Calculated properties

When the (0 0 1) facet of FeCoNi (P2/m) (6.1 Å film) is calculated with vdW-DF, the N(E) within ~0.2 eV of EF is 1.111 states/eV per atom, the spin polarisation of the electronic states near the Fermi level is -72.78 % and the maximum site-projected spin moment is 2.821 Bohr magnetons.

Experimentally, bulk AgInS2 (Pna21) has a band gap of 1.98 eV (300 K, polarized electroreflectance). We ran LDA on the (0 1 0) facet of AgInS₂ (Pna2₁) (4.1 Å film) and found that its computed minimum direct band gap is 2.134 eV.

We ran GW (G0W0@PBE) on ordered Ga₀.₅Al₀.₅As₀.₅P₀.₅ (Pm) and found that its computed VBM–CBM gap is 1.78 eV.

We ran PBEsol on the (112̄0) facet of W₂CSi (P6̄m2) (8.9 Å film) and found that its N(E) within ~0.2 eV of EF is 0.410 states/eV per atom.

We ran PBE on As substituting for Se in Bi2O2Se (I4/mmm) (1 in 5) and found that its cell length a is 3.920 Å, its length of lattice vector c is 12.53 Å, its ⟨d⟩ from the doped site to its 20 NNs is 3.583 Å and its ΔV_atom/V_atom is 0.667 %.

When a slab model of the (110) surface of InSb (about 9 Å thick, with As for the outermost Sb) is calculated with PBE, the E_vac − E_CBM is 4.16 eV.

When a Zn substitutional on Ga (next to 4 Sb) in In₂Ga₄P₃Sb₃ (Pmm2) (1 in 8) is calculated with revPBE, the N(E) within ~0.4 eV of EF is 0.108 states/eV per atom.

We ran PBE+D3(BJ) on a neutral Sb vacancy (site 2 of 3) in BiSb₃SeTe₅ (Cm) (30-atom cell) and found that its average outward displacement of the defect's nearest neighbors is -0.022 Å and its maximum atomic displacement in the host lattice is 0.150 Å.

We ran PBE+D3(BJ) on Ta₆S₆AsSe₅ (Cm) (far pair) and found that its N(E) within ~0.4 eV of EF is 0.669 states/eV per atom and its pair binding energy (negative = bound) is -0.034 eV.

We ran MACE-MPA-0 (machine-learned potential) on ordered Mg₀.₅Cd₀.₅O (P4̄m2) and found that its ω_max(Γ) of the simulation cell is 480.0 cm⁻¹ and its mixing energy relative to CdO and MgO in the F4̄3m structure is 5.453 meV atom⁻¹.

Experiment gives CoFe (Pm-3m) an ordered moment of 2.9 μB (for Fe). When CoFe (Cmmm) is calculated with PBE, the N(E) within ~0.2 eV of EF is 0.831 states/eV per atom, the average Fermi velocity is 3.767 10⁵ m/s, the spin polarisation of the electronic states near the Fermi level is -62.21 % and the maximum site-projected spin moment is 2.641 Bohr magnetons.

When GaAlO₃ (Cm) is calculated with PBEsol, the cell length a is 12.05 Å, the unit-cell parameter b is 2.978 Å, the length of lattice vector c is 5.715 Å and the lattice angle β of the conventional cell is 103.8 degrees.